Calculated properties

r2SCAN meta-GGA predicts that L21 Rh$_2$MnTi has a maximum local magnetic moment of 3.99 μB, a saturation magnetic polarisation J$_s$ of 1.00 T, an abs((N_↑ − N_↓)/(N_↑ + N_↓)) at E$_F$ of 25 % and a FM stabilisation energy against the most favourable competing order of 82.9 meV per magnetic atom.
r²SCAN0 predicts that beryllium carbonate (BeCO$_3$) in Pma2 has a theoretical electronic band gap of 9.2 eV.
r2SCAN meta-GGA predicts that Os$_3$K$_2$O$_8$ in C2/m has a cell volume per atom of 14 Å^3/atom.
r²SCAN+D4 predicts that P$_2$H$_6$SSe in P$\bar{1}$ has a cell volume per atom of 15 Å^3/atom.
r2SCAN meta-GGA gives Ta$_4$Cs$_2$O$_{11}$ in P3m1 a cell volume per atom of 15 Å^3/atom.
r²SCAN+rVV10 predicts that VFeCuO$_5$ in C2/c has a maximum local magnetic moment of 3.81 μB, a saturation magnetic polarisation J$_s$ of 0.00 T and a FM stabilisation energy against the most favourable competing order of -56 meV per magnetic atom.
HSE06 hybrid DFT gives manganese trifluoride (MnF$_3$) in P6/m a maximum local magnetic moment of 3.27 μB and a saturation magnetic polarisation J$_s$ of 0.74 T. Measurements on MnF3 (monoclinic, C2/c) find an ordered moment of 4 μB (for Mn, 4.2 K).
r2SCAN meta-GGA gives K2LiScH6 in Fm-3m a cell volume per atom of 14 Å^3/atom.
r²SCAN+rVV10 predicts that Sn$_2$PbBa$_6$ in P$\bar{6}$2m has a ΔH$_f$ of -0.7 eV per atom.
r2SCAN meta-GGA predicts that Ti3Ga4 in I4/mmm has a magnetic moment per atom of 0.0 μ_B/atom.
r2SCAN meta-GGA predicts that RhNa$_5$Sb$_2$ in Ibam has a magnetic moment per atom of 0.0 μ_B/atom.
r²SCAN+U gives CoHfB$_2$O$_6$ in R$\bar{3}$ a ρ of 5.98 g/cc and a formation energy with respect to competing phases of 22 meV atom⁻¹.
a test of r²SCAN's magnetic order (no splitting calculated) predicts that stannite-type FeCu$_2$GeSe$_4$ has an average altermagnetic splitting ⟨ΔE⟩ from HSE06 of 0.000 eV.
DFT (PBE) predicts that ZrCuTlSe$_3$ in Cmcm has a ΔH$_f$ of -0.9 eV per atom.
r2SCAN meta-GGA predicts that barium sulphide (BaS) in P6$_3$/mmc has a ΔH$_f$ of -2.3 eV per atom. Experimentally, BaS (Fm-3m) has a formation enthalpy of -460 kJ/mol, or -2.384 eV/atom (298 K, tabulated standard enthalpy).
r2SCAN meta-GGA predicts that ReZrGdB$_6$ in Pmma has a theoretical electronic band gap of 0.0 eV.